Calculated properties

With DD-r²SCANH, we obtain for B2PSb [R3m, no. 160] a calculated smallest direct gap of 1.708 eV.
Measurements on WSSe (alloy, P63/mmc) find an optical gap of 1.77 eV (1 layer, micro-photoluminescence peak). Calculations on WSSe [Pm, no. 6] ([001] axis strained uniaxially by +0.75%) with HSE06@PBE yield a calculated smallest direct gap of 1.705 eV.
Calculations on Pt2ZrSe6 [C2/m, no. 12] (+2.4% isotropic strain within the (001) plane) with PBEsol0 yield a calculated smallest direct gap of 1.802 eV.
Measurements on SnBaO3 (Pm-3m) find a smallest direct gap of 3.5 eV (single crystal, onset of direct absorption, approximate, ellipsometry). With TPSS, we obtain for SnBaO3 [R-3m, no. 166] a calculated smallest direct gap of 2.704 eV.
Calculations on Hg3Zn3Se4Te2 [P3m1] (-4.5% uniaxial strain along [0001], other dimensions held) with HSE06 yield a calculated smallest direct gap of 0.703 eV.
Calculations on Sr2Pb4O4BrCl3 [P1] (-2% biaxial strain in the (001) plane) with GW (G0W0@r²SCAN) yield a calculated smallest direct gap of 3.459 eV.
With HSE06, we obtain for In3LiP2Te2 [P-4m2, no. 115] a calculated smallest direct gap of 1.623 eV.
Calculations on WSrO4 [I41/amd, no. 141] (in the BaWO4 lattice) with HSE06 yield a calculated smallest direct gap of 6.142 eV, a shear modulus (Hill average) of 15.51 GPa, a Young's modulus (Hill average) of 39.19 GPa, an elastic constant C11 of 47.20 GPa, an elastic constant C12 of 5.67 GPa and an elastic constant C13 of 20.40 GPa.